Calculated properties

- PtTiSi (F4̄3m), (110) facet, 10.4 Å film: GGA-PBE computed smallest direct gap 0.146 eV
- Al₃Ga₂P₃As₂ (Cm), (010) facet, 7.8 Å film: GGA-PBEsol computed smallest direct gap 1.362 eV
- anti-CdCl2-type cesium oxide, (112̄0) facet, 8.2 Å film: r²SCAN computed smallest direct gap 1.136 eV [lab value: bulk Cs2O (R-3m): smallest direct gap 2.2 eV (powder, 4.2 K, optical absorption)]
- CuPt-ordered GaAlAs2 (R3m): rSCAN computed smallest direct gap 1.470 eV
- AlNbO4 (Cmmm): DFT-LDA computed smallest direct gap 1.403 eV
- M'-type yttrium tantalate, (010) facet, 5.4 Å film: HSE06@PBE computed smallest direct gap 6.643 eV [lab value: bulk YTaO4 (C2/c): band gap 5.0 eV (transmittance)]
- Al₂GaAsSb₂ (P3m1), (112̄0) facet, 4.3 Å film: GGA-PBEsol computed smallest direct gap 1.578 eV
- MgZnO2 (Cm), (010) surface, 8.1 Å film: HSE03 computed smallest direct gap 3.518 eV [lab value: MgZnO2 (alloy, P63mc): band gap 4.5 eV (film)]
- InKTe₂ (I4/mcm), (101) facet, 5.5 Å film: GGA-PBEsol computed smallest direct gap 1.942 eV
- InGaSSe (P63mc), sheet, 1 layer: HSE06@PBE computed smallest direct gap 2.190 eV
- indium arsenide (InAs), (110)-oriented film, about 9 Å thick, with N for the outermost As: GGA-PBEsol computed smallest direct gap 0.162 eV
- In2GaP3 (Imm2), (010) surface, 18.2 Å film: GGA-PBEsol computed smallest direct gap 1.017 eV
- Al₃P₂As, (100)-oriented film, about 8 Å thick ({110} on the underlying cubic axes): optB86b-vdW computed smallest direct gap 1.606 eV
- moganite (SiO2) (C2/c), (001) surface, 10.3 Å film: AM05 computed smallest direct gap 1.945 eV [lab value: bulk SiO2 (P42/mnm): optical gap 8.75 eV (single crystal, 290 K, optical absorption threshold)]
- AgHF2 (R-3m), (11-20) surface, 7.4 Å film: GGA-PBEsol computed smallest direct gap 1.858 eV
- Ge₂Si₃ (C2/m), (001) facet, 10.7 Å film, hydrogen-capped: GGA-PBE computed smallest direct gap 1.280 eV
- magnesium oxide (MgO) (Fm3̄m), (001) facet, 6.3 Å film: GGA-PBE computed smallest direct gap 3.600 eV [lab value: bulk MgO (rock-salt, Fm-3m): band gap 7.8 eV (approximate)]
- zircon-type bismuth vanadate, (110) facet, 7.7 Å film: r²SCAN+rVV10 computed smallest direct gap 2.422 eV
- potassium hydrosulfide (KHS) (P2₁/m), (010) facet, 7.3 Å film: GGA-PBE computed smallest direct gap 3.021 eV
- cubic gallium antimonide: HSE06@PBE computed smallest direct gap 0.771 eV [lab value: band gap 0.7 eV (ZnS type, 298 K)]
- bismuth telluride (Bi₂Te₃) (R3̄m), 2D sheet, 1 layer: r²SCAN+D3(BJ) computed smallest direct gap 1.507 eV [lab value: bulk Bi2Te3 (R-3m): smallest direct gap 0.18 eV]
- indium antimonide (InSb), (110)-oriented film, about 9 Å thick, with P for the outermost Sb: GGA-PBE computed smallest direct gap 0.474 eV
- Bi₃SbTe₆ (Cm): PBE+D3(BJ) computed smallest direct gap 0.171 eV
- Sb₂SeTe₂ (R3m), 2D sheet, 1 layer: PBE+D3(BJ) computed smallest direct gap 0.891 eV [lab value: bulk Sb2SeTe2 (alloy, R-3m): band gap 0.42 eV (98 K, FTIR)]